Simulation summary

compound & space group & case & functional & ionization potential [eV] & expt. \\
\hline
Na₂PdCl₆ & - & freestanding sheet & r2SCAN meta-GGA & 8.2 & - \\
BaCuSeF & P4/nmm & (100) surface, 4.2 Å film & HISS+SOC & 4.6 & BaCuSeF (P4/nmm): ionisation energy = 5.17 eV (film, XPS/UPS) \\